First-principles data

monoclinic S2 Se2 Ta1 W1 [Pm], two-dimensional crystal, 1 layer thick by DFT-PBE (remark: doubtful: it includes the strain energy of another functional's geometry) → formation energy per atom -0.8 eV atom⁻¹
cubic Cl6 Rb2 Te1 [Fm-3m] by DFT-PBE (remark: doubtful: it includes the strain energy of another functional's geometry) → formation energy per atom -1.3 eV atom⁻¹; vs expt.: formation enthalpy -1237 kJ/mol, or -1.425 eV/atom (single crystal, 298 K)
cubic Al3 Ir1 [Pm-3m] by DFT-r2SCAN (remark: doubtful: it includes the strain energy of another functional's geometry) → formation energy per atom -0.6 eV atom⁻¹
LaSn2Pb [P4/mmm] by PBE+D3(BJ) (remark: doubtful: it includes the strain energy of another functional's geometry) → formation energy per atom -0.6 eV atom⁻¹
orthorhombic Cd1 Hg1 Mg1 Te3 [Imm2] by DFT-PBEsol → formation energy per atom -0.4 eV atom⁻¹
orthorhombic Fe1 Mg3 O8 Si2 [Pmc2_1] by LAK (remark: doubtful: it includes the strain energy of another functional's geometry) → formation energy per atom -2.9 eV atom⁻¹
tetrataenite (NiFe) by DFT-PBEsol → formation energy per atom -0.1 eV atom⁻¹
AlB2-type MgB2 [P6/mmm] by DFT-r2SCAN (remark: doubtful: it includes the strain energy of another functional's geometry) → formation energy per atom -0.2 eV atom⁻¹; vs expt.: formation enthalpy -55.66 kJ/mol (calorimetry)